Calculations on zirconium diselenide (Fd-3m, no. 227) with r2SCAN+rVV10, without spin-orbit coupling, at 300 K yield a density-of-states mass of the electrons of 0.40 mₑ and a density-of-states mass of the holes of 0.92 mₑ.
Calculations on chalcopyrite CdSiAs2 (I-42d) with HSE06 with spin-orbit coupling where it matters, at 300 K yield a density-of-states mass of the electrons in HSE06 of 0.09 mₑ.
With r2SCAN+rVV10, we obtain for cerium(IV) molybdate (P-3m1, no. 164) a density of 4.62 g/cm³, an energy above competing phases of 52 meV/atom and a cohesive energy of 6.06 eV/atom.
Calculations on KCs3Ge (I-43m, no. 217) with DFT-r2SCAN yield a net moment of 0.00 μB/atom.
Calculations on AlNOF4 (P21) with r2SCAN+rVV10 yield a shear modulus of 30 GPa and a Young's modulus of 74 GPa.
With DFT-HSE06, we obtain for CaMgO4 (R-3, no. 148) a theoretical least direct gap of 5.50 eV.
With HSE06 with spin-orbit coupling where it matters, at 300 K, we obtain for Be4SiAs2Se3 (I-4m2, no. 119) a density-of-states mass of the electrons in HSE06 of 0.54 mₑ.
With DFT-r2SCAN, we obtain for aluminum titanate (Pnma, no. 62) (remark: without LO-TO splitting) a top optical phonon of 890 cm-1.
Calculations on Na2Ni5CoO12 (P2/m) (temperature: 300) with Boltzmann equation in r2SCAN+U yield a mean width of the phonons, as a share of their frequency, in r2SCAN+U at 300 K of 1.1 % and a share of the lattice thermal conductivity that is tunnelling between modes at 300 K by the Boltzmann equation in r2SCAN+U of 3.95 %.
With DFT-r2SCAN, we obtain for Al2MgSiN4 (Cmc21, no. 36) a density of 3.22 g/cm³, an energy above competing phases of 49 meV/atom and a cohesive energy of 5.54 eV/atom.
With r2SCAN+U, we obtain for GeWO4 (Cmmm, no. 65) a largest atomic moment of 0.85 μB, a magnetisation of 0.00 T and a lead of parallel spins over the best other order of -282 meV per magnetic atom.
Calculations on InTi2N MAX phase with DFT-r2SCAN yield an energy of formation of -1.22 eV/atom.
Calculations on Ta3Li3OS2F12 (P4/n, no. 85) with r2SCANh (remark: without LO-TO splitting) yield a top optical phonon of 957 cm-1.
Calculations on CuYLa4 (Cmcm, no. 63) with DFT-r2SCAN yield a largest atomic moment of 0.06 μB, a magnetisation of 0.00 T, a size of the spin polarisation at Fermi level of 0.00 % and a lead of parallel spins over the best other order of -20.5 meV per magnetic atom.
Calculations on Zr3B4S (R-3m, no. 166) with DFT-r2SCAN yield a plasma energy in r2SCAN of 4.08 eV, a resistivity at 300 K of a square wire 8 nm wide in r2SCAN of 23.9 μΩ cm, a phonon-limited resistivity at 77 K by Ziman's formula in r2SCAN of 1.15 μΩ cm, a Drude lifetime of the electrons at 300 K in r2SCAN of 20.8 fs, a rise of the phonon-limited resistivity with temperature at 300 K in r2SCAN of 0.431 % per K and a ratio of the highest to the lowest resistivity by direction in r2SCAN of 5.49.
With DFT-r2SCAN, we obtain for the (10-12) surface of Hf2BiS (P63/mmc) a surface energy of 0.93 J/m2.
Calculations on Ni11O12 (P3112, no. 151) with r2SCAN+U yield an energy of formation of -1.14 eV/atom.
Calculations on Be5CdSe6 (R3, no. 146) with DFT-HSE06 yield a theoretical least direct gap of 4.05 eV, a theoretical band gap with spin-orbit coupling of 3.78 eV, a density of 4.66 g/cm³ and an energy above competing phases of 57 meV/atom.
Calculations on ordered IrSn1.75Ge0.25 (P-43m, no. 215) with DFT-r2SCAN yield a density of 11.00 g/cm³, an energy above competing phases of 25 meV/atom, a cohesive energy of 4.83 eV/atom and a states at Fermi level of 0.46 per eV per atom.
When AlN (P63mc) is measured, the shear modulus is 137 GPa (ceramic, 298 K). When AlN (hexagonal, P63mc) is measured, the Young's modulus is 330 GPa. Calculations on aluminum nitride (Pmn21, no. 31) with DFT-r2SCAN yield a shear modulus of 123 GPa and a Young's modulus of 306 GPa.
Calculations on ordered NaInSb3.5As0.5 (P21/m, no. 11) (temperature: 300) with DFT-r2SCAN yield a lattice thermal conductivity in its best direction at 300 K by the Boltzmann equation in r2SCAN of 1.52 W/(m K), a mean lattice thermal conductivity with one isotope of each element at 300 K by the Boltzmann equation in r2SCAN of 0.76 W/(m K), a share of the heat-carrying phonons' scattering that is by four-phonon collisions at 300 K by the Boltzmann equation in r2SCAN of 19.7 %, a free path beyond which half of the heat is carried at 300 K by the Boltzmann equation in r2SCAN of 10.6 nm, a lattice thermal conductivity along a at 300 K by the Boltzmann equation in r2SCAN of 0.37 W/(m K) and a lattice thermal conductivity along b at 300 K by the Boltzmann equation in r2SCAN of 1.52 W/(m K).
Calculations on ordered Hg0.2Cd0.8O (I4/m, no. 87) with DFT-r2SCAN yield a volume of 13.3 Å³/atom.
With DFT-r2SCAN, we obtain for Ga4K4Ge12Si7 (P-43n, no. 218) (temperature: 300) a lattice thermal conductivity in its best direction at 300 K by the Boltzmann equation in r2SCAN of 5.59 W/(m K), a mean lattice thermal conductivity with one isotope of each element at 300 K by the Boltzmann equation in r2SCAN of 5.70 W/(m K), a share of the heat-carrying phonons' scattering that is by four-phonon collisions in r2SCAN at 300 K of 10 %, a free path beyond which half of the heat is carried at 300 K by the Boltzmann equation in r2SCAN of 186.1 nm, a lattice thermal conductivity along a at 300 K by the Boltzmann equation in r2SCAN of 5.59 W/(m K) and a lattice thermal conductivity along b at 300 K by the Boltzmann equation in r2SCAN of 5.59 W/(m K).
Calculations on GaAlTeO6 (Cmmm) with DFT-r2SCAN yield a lattice thermal conductivity along a at 300 K by the Boltzmann equation in r2SCAN of 25.32 W/(m K), a lattice thermal conductivity along b at 300 K by the Boltzmann equation in r2SCAN of 23.19 W/(m K), a lattice thermal conductivity along c at 300 K by the Boltzmann equation in r2SCAN of 26.98 W/(m K), a free path beyond which half of the heat is carried at 300 K by the Boltzmann equation in r2SCAN of 81.7 nm, a mean lattice thermal conductivity with one isotope of each element at 300 K by the Boltzmann equation in r2SCAN of 25.72 W/(m K) and a share of the heat-carrying phonons' scattering that is by four-phonon collisions at 300 K by the Boltzmann equation in r2SCAN of 2.4 %.
With DFT-r2SCAN, we obtain for InCu2Sc2 (P4/mbm, no. 127) a density of 6.16 g/cm³, an energy above competing phases of -36 meV/atom, a cohesive energy of 4.06 eV/atom and a states at Fermi level of 0.62 per eV per atom.
With r2SCAN+U, we obtain for nickel oxide hydroxide (Cm, no. 8) a largest atomic moment of 1.01 μB, a magnetisation of 0.35 T and a lead of parallel spins over the best other order of 3.4 meV per magnetic atom.
With DFT-r2SCAN, we obtain for Mg10Sc3N2 (R-3m, no. 166) a net moment of 0.00 μB/atom.
Calculations on BeNaP (P63/mmc, no. 194) with ensemble Monte Carlo (on r2SCAN's valleys corrected by HSE06) (remark: still rising where the simulation ends) yield a maximum drift velocity of electrons of 1.07 10⁷ cm/s.
With DFT-r2SCAN, we obtain for Au6AgCu6 (I4/mmm, no. 139) a root-mean-square Fermi velocity of 11.01 10⁵ m/s.
Calculations on Os5Zr4Sc(510) surface (C2/m, no. 12) with DFT-r2SCAN yield a surface energy of 2.67 J/m2.
In the lab, Sr3V2O8 (R-3m) shows a band gap of 3.45 eV (powder, 295 K, UV-visible diffuse reflectance). Calculations on strontium orthovanadate (R-3m, no. 166) with DFT-HSE06 yield a theoretical least direct gap of 5.58 eV, a density of 4.46 g/cm³ and an energy above competing phases of -70 meV/atom.
With r2SCAN+U, we obtain for copper(I) vanadate (Cm, no. 8) an energy of formation of -1.34 eV/atom.